Computed values

crystal & space group & theory & mean atomic volume [Å³ per atom] & expt. \\
\hline
tetragonal ZnRhLaSi$_{2}$ & I$\bar{4}$m2, No. 119 & r²SCAN & 18 & - \\
Mg7Sn5 & C2/m & r²SCAN & 26 & - \\
tetragonal ordered Mg$_{0.2}$Zn$_{0.8}$Rh & P4/mmm, No. 123 & r²SCAN & 14 & - \\
cubic Ir$_{2}$Cr$_{3}$N & P4$_{1}$32, No. 213 & r²SCAN & 12 & - \\
rhombohedral La$_{4}$P$_{3}$ & R$\bar{3}$m, No. 166 & r2SCAN+rVV10 & 31 & - \\
orthorhombic Co$_{6}$Mn$_{5}$Sb & Immm, No. 71 & r²SCAN & 12 & - \\
monoclinic AuCoS$_{2}$ & P2/c, No. 13 & r²SCAN & 17 & - \\
rhombohedral HoLiNa$_{2}$Cl$_{6}$ & R3, No. 146 & r2SCAN+rVV10 & 24 & - \\
ErPtGe2 & Immm & r²SCAN & 19 & volume = 18.74 Å³/atom (diffraction) \\
orthorhombic GaCoFeMn & Pmmm, No. 47 & r²SCAN & 12 & - \\
tetragonal Co$_{4}$SrB$_{4}$ & P4$_{2}$/n, No. 86 & r²SCAN & 10 & - \\
monoclinic MnV$_{5}$ & C2/m, No. 12 & r²SCAN & 13 & - \\
cubic CrKCs$_{2}$Br$_{6}$ & Fm$\bar{3}$m, No. 225 & r2SCAN+U+rVV10 & 34 & - \\
tetragonal Cu$_{2}$IrNi & P4mm, No. 99 & r²SCAN & 12 & - \\
LaNiGa3 & I-4m2 & r²SCAN & 19 & - \\
La3Au4In2 & C2/m & r²SCAN & 25 & - \\